Benchmark for NdRu2Si2 (I4/mmm)

### Lattice constant a
| source | value | notes |
|---|---|---|
| PBEsol | 4.165 Å | calculated |
| lab | 4.18 Å | diffraction |

### Lattice constant c
| source | value | notes |
|---|---|---|
| PBEsol | 9.621 Å | calculated |
| lab | 9.731 Å | diffraction |
| lab | 9.754 Å | diffraction |

### Volume
| source | value | notes |
|---|---|---|
| PBE | 17.46 Å³/atom | calculated |
| r2SCAN | 17.28 Å³/atom | calculated |
| lab | 17.00 Å³/atom | diffraction |
| lab | 16.86 Å³/atom | diffraction |